Computed values

CHGNet 0.3.0 (machine-learned potential) predicts that Ba2SnPbO6 [Fm-3m] (+1.6% biaxial strain in the (110) plane) has an energy relative to the unstrained cell of 4.253 meV/atom and a mean in-plane stress, positive in tension of 2.643 GPa. DFT-PBE gives Sr2FeH6 [No. 225] a lowest optical phonon at the zone centre (negative if imaginary) of 136.2 cm⁻¹. rev-vdW-DF2 predicts that W3MoSe8 [P-6m2] has a volume of 20.6 Å³/atom. WC predicts that ScTa3Fe8 [No. 156] (ferromagnetic) has a net moment of 0.97 μB/atom. DFT-r2SCAN predicts that TaNbRu2Co2 [No. 44] (-1.5% strain along [010], no Poisson relaxation) has a mean distance to the nearest neighbour of 2.556 Å, a shortest distance from Ta to its first shell of neighbours of 2.827 Å and a longest distance from Ta to its first shell of neighbours of 2.997 Å. GFN1-xTB (tight binding) gives SiGe [F-43m] (on the lattice of SiSn) a shear modulus (Hill average) of 26.43 GPa, a Young's modulus (Hill average) of 69.22 GPa, an elastic constant C11 of 95.58 GPa, an elastic constant C12 of 43.08 GPa, an elastic constant C44 of 26.55 GPa and a Poisson's ratio (Hill average) of 0.310. DFT-PBE gives Lu2RhCoC2 [No. 47] (under biaxial strain of +1.5% in the (100) plane, other dimensions fixed) a density of states within about 0.2 eV of the Fermi level of 0.576 states/eV per atom. PET-OMat-S (machine-learned potential) gives Ir3Ni3GeSi2 [No. 174] an energy of formation of -0.42 eV/atom. GW (G₀W₀@PBE) gives LaScTe3 [No. 156] (in the unit cell of LaAlTe3) a calculated band gap of 1.74 eV. DFT (LDA) gives Pt2Mo-type VNi2 (under biaxial strain of -1.5% in the (100) plane, other dimensions fixed) a mean Fermi velocity of 3.682 10⁵ m/s, an energy relative to the unstrained cell of 9.755 meV/atom and a mean in-plane stress, positive in tension of -10.12 GPa. DFT-PBEsol predicts that a sheet of SnZrTiS6 has an electron affinity of 5.99 eV. PET-OMat-S (machine-learned potential) gives TaNbSi2C4 [P3m1] (P3m1 order with 20% unlike pairs) a volume of 12.4 Å³/atom. PET-OMat-S (machine-learned potential) gives ordered NiSi0.75Ge0.25 [No. 6] (under biaxial strain of -2.25% in the (010) plane, other dimensions fixed) an energy relative to the unstrained cell of 13.61 meV/atom and a mean in-plane stress, positive in tension of -8.236 GPa. DFT-PBEsol gives CsKBrI [No. 99] (under biaxial strain of +2% in the (100) plane, other dimensions fixed) (remark: without LO-TO splitting) a top optical phonon of 87 cm-1. Experiment gives WP (Pnma) at ambient pressure a volume of 14.39 Å³/atom (diffraction). DFT-PBEsol gives tungsten phosphide (WP) [No. 187] (under 10 GPa) a volume of 13.8 Å³/atom. DFT-PBEsol predicts that In2GaAlP4 [No. 8] has a calculated smallest direct gap of 1.194 eV. DFT-PBEsol gives Ag2TaNbO6 [No. 146] (under 6 GPa) a lattice constant a of 5.421 Å, a lattice constant c of 13.68 Å, a density of 8.381 g/cm³, a mean distance to the nearest neighbour of 2.038 Å and a mean distance from the Ag site to its 3 nearest neighbours of 2.307 Å. DFT-PBEsol predicts that Co2NiCu2 [P3m1] (-1.5% uniaxial strain along [0001]) has a calculated band gap of 0.00 eV. In the lab, La2Al2O6 (R-3c) shows a formation enthalpy of -3588 kJ/mol, or -3.7185 eV/atom (298 K). PBE+D3(BJ) predicts that lanthanum aluminum oxide (LaAlO3) [No. 160] has an energy of formation of -2.46 eV/atom. PBE+SOC gives a 2D slab of HfMoS4 (in-plane ε_xx = ε_yy = +1.5%) a work function of 6.22 eV. SevenNet-0 (machine-learned potential) gives Pb2SnS3 [P-3m1] a bulk modulus of 50 GPa. Experimentally, Pt (Fm-3m) has a volume of 15.09 Å³/atom (diffraction). rSCAN gives Pt [Fm-3m] a volume of 15.3 Å³/atom. DFT-PBE gives AgBiV4O12 [No. 2] (-1.5% [010] uniaxial strain) a longest distance from V to its first shell of neighbours of 2.054 Å and a mean transverse strain of 0.595 %. MACE-MPA-0 (machine-learned potential) predicts that VSnHfSe6 [No. 156] (remark: doubtful: it includes the strain energy of another functional's geometry) has an energy of formation of -0.74 eV/atom. DFT-PBEsol gives Zn4SSeTe2 [No. 156] an energy of formation of -0.52 eV/atom. DFT-PBE gives ordered Cd0.8Hg0.2Te [No. 156] a mean electron mass of 0.05 m_e. DFT-PBE gives nickel germanide (NiGe) [No. 216] a density of 5.761 g/cm³, a mean distance to the nearest neighbour of 2.308 Å, a lattice constant a of 5.330 Å and a shortest distance from Ni to another atom of 2.308 Å. MACE-MPA-0 (machine-learned potential) gives Ni3ISn2N [No. 160] (-1% [1-100] uniaxial strain) an energy relative to the unstrained cell of 0.236 meV/atom and a uniaxial stress, positive in tension of -0.448 GPa. DFT-PBE gives VMnFe4 [P-6m2] (remark: doubtful: it includes the strain energy of another functional's geometry) an energy of formation of 0.04 eV/atom. DFT-PBEsol gives GeC [P3m1] (-3% biaxial strain in the (0001) plane) a lowest optical phonon at the zone centre (negative if imaginary) of 101.6 cm⁻¹. Experiment gives BiScO3 (C2) a volume of 13.73 Å³/atom (diffraction). MACE-MPA-0 (machine-learned potential) gives bismuth scandate (BiScO3) [No. 156] a volume of 13.7 Å³/atom. DFT-r2SCAN predicts that LaTi2SbO6 [No. 8] has a density of states within about 0.2 eV of the Fermi level of 0.106 states/eV per atom.